rev-vdW-DF2 predicts that a 2D form of SnGeS$_2$Se$_2$ in No. 6 (2-layer slab) (remark: doubtful) has an electron affinity χ of 6.18 eV.

PBE predicts that a thin film exposing the (110) face of AuPt (film thickness ~12 Å, {100}-oriented with respect to the parent cubic axes, Ag in place of the outermost Au) has a mean nearest-neighbor separation of 2.805 Å, a thickness d from the bottommost to the topmost atom of 10.26 Å and a distance from a substituent to the closest unsubstituted atom of the slab of 2.906 Å.

r2SCAN predicts that ZrHfN$_2$O in No. 8 (remark: doubtful: it includes the strain energy of another functional's geometry) has an energy relative to the composition-weighted average of Hf$_2$N$_2$O and Zr$_2$N$_2$O in their Cm forms of 0.657 meV per atom.

HSE03 predicts that a (11-20) slab of InB$_3$P$_2$Sb$_2$ in No. 160 (3.7 Å slab) has a calculated E$_g$ (direct) of 1.738 eV.

PBE+D3(BJ) predicts that the (100) surface of LaCuAl3 in I4mm (4.3 Å film) has a density of states within about 0.2 eV of the Fermi energy of 0.618 states/eV per atom.

SevenNet-l3i5 (machine-learned potential) predicts that Hf2Ti2CN in Cmmm has a mean atomic volume of 14.4 Å³ per atom.

optB88-vdW predicts that WSSe in No. 8 has a calculated electronic band gap of 0.83 eV. In experiments on WSSe (P3m1), the optical gap is 1.84 eV (film, 1 layer, photoluminescence band centre).

PBEsol gives a (11-20) slab of WC-type TaN (5.9 Å slab) a surface energy per unit area of 3.40 J/m².

r2SCAN predicts that Ga$_2$LiNaTe$_4$ in No. 82 (remark: doubtful: it includes the strain energy of another functional's geometry) has a ΔH$_f$ of -0.72 eV/atom.

PBEsol gives a 2D form of Ge$_2$AsP (remark: doubtful: it includes the strain energy of another functional's geometry) a ΔE$_{mix}$ vs. isostructural 2D GeP and 2D GeAs of 3.138 meV per atom.

PBE gives a (001) slab of MoWC in No. 14 (12.1 Å slab) a work function Φ of 4.22 eV.

HSE06@PBE gives a (010) slab of MoHfO$_5$ in No. 8 (3.8 Å slab) (remark: doubtful: the cells may differ in a second way, such as a distortion that only some of them made, so their differences needn't come from the stated change) a calculated electronic band gap of 4.26 eV.

r2SCAN predicts that a Ge substitutional on Ga in GaCrO$_3$ in No. 161 (25% Ge-doped) has a total spin moment m$_s$ of the cell of 12.98 μ_B and a largest local magnetic moment (spin contribution) of 3.230 μ_B.

PBEsol predicts that the (0001) surface of rhombohedral Sb in R-3m (7.4 Å film) has a surface energy per unit area of 0.28 J/m².

PBE0 gives a 2D form of tolbachite (CuCl$_2$) (3-layer slab) a calculated electronic band gap of 3.16 eV.

PBE gives a thin film exposing the (101) face of FeMn (approximately 8 Å thick, {111} in cubic notation) (remark: doubtful) a density of states within about 0.2 eV of the Fermi energy of 1.369 states/eV per atom.

PBEsol gives NiPdSi$_2$ in No. 26 a lattice parameter a of 3.369 Å, a lattice constant b of 5.847 Å, a c of 5.350 Å, a crystal density of 6.972 g/cc, a mean nearest-neighbor separation of 2.325 Å and a separation of the closest pair of atoms of 2.302 Å.

PBEsol gives a (10-10) slab of CoRh in No. 166 (5.3 Å slab) a mean nearest-neighbor separation of 2.459 Å, a film thickness t from the outermost nuclear positions of 4.419 Å and a separation of the closest pair of atoms of 2.395 Å.

r2SCAN predicts that NaRhO2 in R-3m has a mean atomic volume of 10.7 Å³ per atom. In the lab, it shows a volume of 10.75 Å³/atom (diffraction).

PBEsol gives SbSn$_2$ in No. 3 a ΔH$_f$ of 0.00 eV/atom.

PET-OMat-S (machine-learned potential) predicts that Ti2IrCo2Al in Amm2 has a lowest ω$_{opt}$(Γ) (< 0 if imaginary) of 136.3 1/cm.

PBEsol predicts that a neutral missing Al atom in AlIn$_2$N$_3$ in No. 156 (24-atom cell, μ$_i$ = μ$_i$(pure element)) has an E$_f$ of 8.18 eV.

SevenNet-0+D3(BJ) (machine-learned potential) predicts that PtSnZr$_2$S$_8$ in No. 12 has a mean atomic volume of 20.6 Å³ per atom.

HSE06 predicts that a (100) slab of Zn$_2$CdS$_3$ in No. 119 (7.9 Å slab) has an electron affinity χ of 3.59 eV.